DFT results

crystal	space group	system	method	volume [Å³/atom]	lab value
K₁₈VAs₅S₂₄	P-4, no. 81	-	HSE06	29.0	-
Ti₃Mn₃N	Fd-3m, no. 227	-	r²SCAN	12.9	-
Mg2MoO5	Cc	-	r²SCAN	11.1	-
RuNF₂	P2₁/c, no. 14	-	r²SCAN+rVV10	11.7	-
TiNb₃N₄	Pm-3m, no. 221	-	r²SCAN	10.5	-
Fe₂O(PO₄)	Pnma, no. 62	-	r²SCAN+U	11.2	Fe2O(PO4) (I41/amd): volume = 11.08 Å³/atom (293 K, diffraction)
ErYO₂(SeO₄)	I4₁/a, no. 88	-	r²SCAN+rVV10	12.3	-
Zn₃SnO₅	Pmc2₁, no. 26	-	r²SCAN+rVV10	11.6	-
ZnPdScF₇	P-1, no. 2	-	r²SCAN	13.2	-
La2CuCrO6	P-1	-	r²SCAN+U	11.9	-
HfWO₅	P-1, no. 2	-	r²SCAN+rVV10	12.1	-
Ni₂TiSiO₆	P2₁/c, no. 14	-	r²SCAN+U	10.4	-
ScAlSiO₅	P2₁/c, no. 14	-	r²SCAN	11.3	-
Co3Ni	P63/mmc	-	r²SCAN	10.6	-
Li₄MgFe₄Co₂SiAs₅	Cmm2, no. 35	-	r²SCAN	16.1	-
TiV₂O₆	C2/m, no. 12	-	r²SCAN+U	13.3	-
CdMn3Se4	Pmma	-	r²SCAN+rVV10	20.5	-
Cr₂InAs₃	Immm, no. 71	-	r²SCAN+rVV10	18.9	-
K2O	Pnma	-	PBEsol	19.7	K2O (Fm-3m): volume = 22.22 Å³/atom (diffraction)
SrCuMn₂O₅	P2₁2₁2₁, no. 19	-	r²SCAN+U	11.6	-
ZrSnO3	R-3	-	r²SCAN+rVV10	17.2	-
Tb₂SI₂	R-3m, no. 166	-	rev-vdW-DF2	29.5	-
TaCO₄	R-3, no. 148	-	r²SCAN+rVV10	14.8	-
MnCoAs	P4/nmm, no. 129	-	r²SCAN	13.8	-
Ga₄O₅	Pc, no. 7	-	r²SCAN	11.8	-
Ba₂Mg₃O₅	Pmmn, no. 59	-	r²SCAN	14.0	-
InTiO	Cmc21	-	r²SCAN	15.5	-
BaCeO₃	Pnma, no. 62	-	HSE06	16.9	volume = 17.01 Å³/atom (diffraction)
Nb₂Si₂SbTe	P4mm, no. 99	-	r²SCAN	18.8	-
cubic perovskite SrCoO₃	Pm-3m, no. 221	-	r²SCAN	10.9	volume = 11.23 Å³/atom (diffraction)
Rb₂NiSe₃	P2₁/m, no. 11	treated as non-magnetic	r²SCAN	28.7	-
C3N4	P63/mmc	no spin	r²SCAN+rVV10	9.8	-